According to WC, AlB2-type tantalum diboride (P6/mmm) has a near-Fermi-level density of states (DOS, window half-width ≈ 0.4 eV) of 0.332 states/eV per atom.
At the N12-SX level, Ge3 Si1 Ti4 Zr4 (I4mm) shows a near-Fermi-level density of states (DOS, window half-width ≈ 0.4 eV) of 0.536 states/eV per atom.
At the optB88-vdW level, V2Te (P4/nmm) shows a near-Fermi-level density of states (DOS, window half-width ≈ 0.4 eV) of 0.847 states/eV per atom.
According to LDA (VWN), ordered W₀.₅Mo₀.₅Ge₂ (P4/mmm) has a near-Fermi-level density of states (DOS, window half-width ≈ 0.4 eV) of 0.269 states/eV per atom.
At the MS-B86bl level, Co3NiSi8 (Pm-3m) shows a near-Fermi-level density of states (DOS, window half-width ≈ 0.4 eV) of 0.287 states/eV per atom.
According to optB88-vdW, Co1 Ga2 Ta1 (F222) has a near-Fermi-level density of states (DOS, window half-width ≈ 0.4 eV) of 0.709 states/eV per atom.
According to v2-sregTM, Al1 Hf2 Rh6 Sc3 (Immm) (-3.6% equibiaxial strain in (010)) has a near-Fermi-level density of states (DOS, window half-width ≈ 0.4 eV) of 0.488 states/eV per atom.
According to WC, Al4 Co6 Nb1 Ta1 (I4/mmm) has a near-Fermi-level density of states (DOS, window half-width ≈ 0.4 eV) of 0.587 states/eV per atom.
According to HSE03, La3 N1 Zn1 (P4/mmm) has a near-Fermi-level density of states (DOS, window half-width ≈ 0.4 eV) of 0.751 states/eV per atom.
According to PBEsol, Ba1 Fe1 O5 Sr2 (Immm) has a near-Fermi-level density of states (DOS, window half-width ≈ 0.4 eV) of 0.330 states/eV per atom and a spin polarisation near the Fermi level of -82.97 %.
At the vdW-DF3-opt1 level, TiMo2AlC2 (P63/mmc) shows a near-Fermi-level density of states (DOS, window half-width ≈ 0.4 eV) of 0.446 states/eV per atom.
At the SCAN level, Al1 Pd9 Sn2 (P3̄m1) shows a near-Fermi-level density of states (DOS, window half-width ≈ 0.4 eV) of 0.600 states/eV per atom.
At the HISS level, Au6LiAgZn4 (I4/mmm) shows a near-Fermi-level density of states (DOS, window half-width ≈ 0.4 eV) of 0.212 states/eV per atom.
At the r2SCAN level, Hf2 Nb1 Rh6 Zn3 (Immm) (-1.5% uniaxial deformation along [010]) shows a near-Fermi-level density of states (DOS, window half-width ≈ 0.4 eV) of 0.415 states/eV per atom, a strain energy of 1.041 meV per atom and a tension-positive uniaxial stress of -1.671 GPa.
At the SCAN level, Al4 In1 Y1 (P3̄m1) shows a near-Fermi-level density of states (DOS, window half-width ≈ 0.4 eV) of 0.467 states/eV per atom.
According to r2SCAN+SOC, Bi6 Ca3 Hf2 Zr1 (C2/m) has a near-Fermi-level density of states (DOS, window half-width ≈ 0.4 eV) of 0.293 states/eV per atom.
According to r2SCAN, Ag10 In1 Sn1 (C2/m) (biaxially strained by +3% in the (001) plane, cell otherwise fixed) has a near-Fermi-level density of states (DOS, window half-width ≈ 0.4 eV) of 0.268 states/eV per atom, a strain energy of 17.51 meV per atom and a mean in-plane stress σ_∥ (positive = tensile) of 4.751 GPa.
According to mTASK, 1T-PtSe2 (P-3m1) has a near-Fermi-level density of states (DOS, window half-width ≈ 0.4 eV) of 0.135 states/eV per atom.
According to v2-sregTM, Au1 Ge1 Zr1 (P6̄m2) has a near-Fermi-level density of states (DOS, window half-width ≈ 0.4 eV) of 0.483 states/eV per atom.
According to vdW-DF-cx, N6 Nb1 Ti2 V3 (R3) has a near-Fermi-level density of states (DOS, window half-width ≈ 0.4 eV) of 0.586 states/eV per atom.
In experiments on Au4 V1 (I4/m), the ordered moment is 1 μB (for V, pulsed-field magnetization). According to HSE06, Au4 V1 (C2/m) has a near-Fermi-level density of states (DOS, window half-width ≈ 0.4 eV) of 0.229 states/eV per atom and a maximum local spin moment of 2.564 μ_B.
At the mBEEF level, CaIn3Pd4 (Im-3m) shows a near-Fermi-level density of states (DOS, window half-width ≈ 0.4 eV) of 0.404 states/eV per atom.
According to r2SCAN+SOC, Ag1 Ca2 Rh2 (C2/m) has a near-Fermi-level density of states (DOS, window half-width ≈ 0.4 eV) of 0.652 states/eV per atom.
According to PBEsol, Ag4 Al1 In3 Sc4 (Imm2) (remark: doubtful: it relaxed to a cell whose proportions differ from the given one's by over 8%) has a near-Fermi-level density of states (DOS, window half-width ≈ 0.4 eV) of 0.691 states/eV per atom, a G_Hill of 43.56 GPa, a modulus of elasticity (Hill average) of 111.9 GPa, a maximum zone-centre vibrational frequency of the computational cell of 282.2 cm^-1, an E_mix (ref. ScAgIn and ScAgAl, both P6̄m2) of 2.392 meV per atom and a polycrystalline Poisson's ratio ν (Hill average) of 0.284.